DFT results

| formula | symmetry | method | remark | result | expt. |
|---|---|---|---|---|---|
| HoAl3C3 | P63/mmc | r2SCAN | - | bulk over shear modulus 1.14; longitudinal sound speed 8.28 km/s; transverse sound speed 5.26 km/s; mean sound speed 5.79 km/s; Debye temperature 744 K; minimum lattice thermal conductivity 2.0 W/(m K) | - |
| Ga₂Ir₂Ca | I4/mmm, no. 139 | r2SCAN | - | unscreened plasma energy of free electrons 3.12 eV; least unscreened plasma energy over polarisations 2.41 eV; lowest plasmon 13.70 eV; plasmonic quality −ε1/ε2 at 633 nm 0.07; sunlight absorbed by an opaque piece 45 %; daylight through a 10 nm film 28 % | - |
| BaLiBS₃ | P2₁/c, no. 14 | r2SCAN shifted to the HSE06 gap | - | refractive index at 589 nm (at 28° from a) 2.05; refractive index at 589 nm (along b) 2.26; refractive index at 589 nm (at 54° from c) 2.30 | - |
| InVHfC | P6₃mc, no. 186 | r2SCAN | - | permittivity at 633 nm (ε1) 6.3; permittivity at 633 nm (ε2) 23 | - |
| SrCoO₃ (strontium cobaltate) | C222₁, no. 20 | HSE06 | - | theoretical band gap 2.23 eV | - |
| HgNaKSe₂ | P2/c, no. 13 | r2SCAN+rVV10 | - | quadrupole coupling size (Na) 2.15 MHz; highest NQR line (Na) 1.08 MHz; field gradient Vzz (Se) 35.7 ×10²¹ V/m²; field gradient's asymmetry (Se) 0.02 | - |
| SnSb₂Te₄ | R-3m, no. 166 | r2SCAN+rVV10 | - | gap slope with pressure -151 meV/GPa; theoretical gap slope with log volume 4.84 eV; theoretical least direct gap slope with log volume 4.55 eV; hydrostatic bulk modulus 32.0 GPa | bulk modulus 31.6 GPa (300 K, high-pressure powder XRD) |
| V6RhSi | Pm-3 | r2SCAN | - | interband ε2 (0.5 eV) 90; interband ε2 (0.75 eV) 55; interband ε2 (1 eV) 58; interband ε2 (1.25 eV) 65; interband ε2 (1.5 eV) 62; interband ε2 (2 eV) 33 | - |
| Ca6Mg5Ag | Cmmm | r2SCAN | - | unscreened plasma energy of free electrons 4.73 eV; least unscreened plasma energy over polarisations 4.43 eV; lowest plasmon 9.67 eV; plasmonic quality −ε1/ε2 at 633 nm 0.81; sunlight absorbed by an opaque piece 29 %; daylight through a 10 nm film 44 % | - |
| TlGdP2S6 | P21 | r2SCAN+rVV10 | - | volume 23.3 Å³ per atom | - |
| Mn₃VZr₂ | R-3m, no. 166 | r2SCAN | - | shear modulus 66.6 GPa; Young's modulus 159 GPa; Poisson ratio 0.20; density 6.61 g/cm³; hydrostatic bulk modulus 86.6 GPa; universal anisotropy index 0.24 | - |
| BeCu₂SiTe₄ | I-42m, no. 121 | r2SCAN+rVV10 | - | electron effective mass 0.28 electron masses | - |
| NpCuNaBr₆ | P-31c, no. 163 | r2SCAN+U+rVV10 | - | magnetic moment 0.33 μB per atom | - |
| PuRbCl₆ | P-31c, no. 163 | r2SCAN+U | - | formation energy -1.81 eV per atom | - |
| AlZn₃Sc₃ | Imm2, no. 44 | r2SCAN | - | elastic constant (C44) 71.6 GPa; elastic constant (C55) 40.9 GPa; elastic constant (C66) 70.8 GPa | - |
| ZnCu₃La₇SrO₁₆ | P1, no. 1 | r2SCAN shifted to the HSE06 gap | - | theoretical onset above band gap 0.28 eV; onset of direct absorption at 10 per μm 0.79 eV; direct absorption at 589 nm 14 per μm; efficiency of an ideal solar cell 0.5 μm thick by direct absorption 9.6 % | - |
| NiVGe | Pnma, no. 62 | r2SCAN | - | field gradient Vzz (V) -1.34 ×10²¹ V/m²; field gradient's asymmetry (V) 0.00; quadrupole coupling size (V) 1.69 MHz; highest NQR line (V) 0.362 MHz; field gradient Vzz (Ni) -1.17 ×10²¹ V/m²; field gradient's asymmetry (Ni) 0.72 | - |
| RbYbO2 | R-3m | r2SCAN | - | sizes of spin moments (with spin-orbit coupling, Yb) 0.84 μB; net spin moment (with spin-orbit coupling) 0.92 μB per formula unit | - |
| GaPt₃La₃ | C2/m, no. 12 | r2SCAN | - | states at the Fermi level per eV per atom of its element (La 5d) 0.86; states at the Fermi level per eV per atom of its element (La 4f) 0.094; states at the Fermi level per eV per atom of its element (Pt 5d) 0.15; states at the Fermi level per eV per atom of its element (Ga 4s) 0.061; states at the Fermi level per eV per atom of its element (Ga 4p) 0.54 | - |
| Ni₂SrBa | Amm2, no. 38 | r2SCAN | - | theoretical band gap 0.00 eV | - |
| Bi₅Sc₆Te | C2/m, no. 12 | r2SCAN+rVV10 | - | permittivity at 633 nm (ε1) 11; permittivity at 633 nm (ε2) 16 | - |
| C2H10Li2N2O8S2 | C2/c | r2SCAN+rVV10 | - | electron mass (along b) 0.63 m_e; electron mass (at 2° from c) 0.87 m_e; electron mass (at 2° from the normal to the bc plane) 2.8 m_e | - |
| PtMo | Pmma, no. 51 | r2SCAN | - | mean interband ε2 from 800 to 2500 nm 44 | - |
| C₁₁H₁₇FN₈O₃ | P-1, no. 2 | r2SCAN+rVV10 | - | energy above hull 149 meV/atom; cohesive energy 4.66 eV/atom; density 1.58 g/cm³ | - |
| SmYO₄ | Cm, no. 8 | r2SCAN | 4f levels left out | theoretical band gap 4.19 eV | - |
| Sr4PS2 | Cmcm | r2SCAN+rVV10 | - | field gradient Vzz (P) 3.94 ×10²¹ V/m²; field gradient's asymmetry (P) 1; field gradient Vzz (S) -0.30 ×10²¹ V/m²; field gradient's asymmetry (S) 0.00; quadrupole coupling size (S) 0.498 MHz; highest NQR line (S) 0.249 MHz | - |
| GdF3 | Pnma | HSE06 | - | theoretical band gap 9.69 eV | GdF3 (Pnma): band gap 11.0 eV (film) |
| Y₇BCl₁₂ | R-3, no. 148 | r2SCAN+rVV10 | - | volume 25.2 Å³ per atom | - |
| MgCe₃K₃Se₈ | R-3m, no. 166 | r2SCAN+rVV10 | - | plasma frequency 0.13 eV; rms Fermi velocity 0.12 ×10⁵ m/s; resistivity times mean free path 422 ×10⁻¹⁶ Ω m²; lowest plasma frequency 0.01 eV; highest plasma frequency 0.15 eV; resistivity times mean free path along best axis 283 ×10⁻¹⁶ Ω m² | - |
| Al₅Pd₂Ca | Immm, no. 71 | r2SCAN | - | elastic constant (C44) 45.9 GPa; elastic constant (C55) 46.9 GPa; elastic constant (C66) 53.7 GPa | - |
| Ir₃VZr₂ | P6₃/mmc, no. 194 | r2SCAN | - | elastic constant (C11) 430 GPa; elastic constant (C12) 132 GPa; elastic constant (C13) 156 GPa; elastic constant (C33) 404 GPa; elastic constant (C44) 68.4 GPa | - |
| Ca2NiAl4Ge2 | I4/mmm | r2SCAN | - | resistivity times mean free path along worst axis 60.6 ×10⁻¹⁶ Ω m² | - |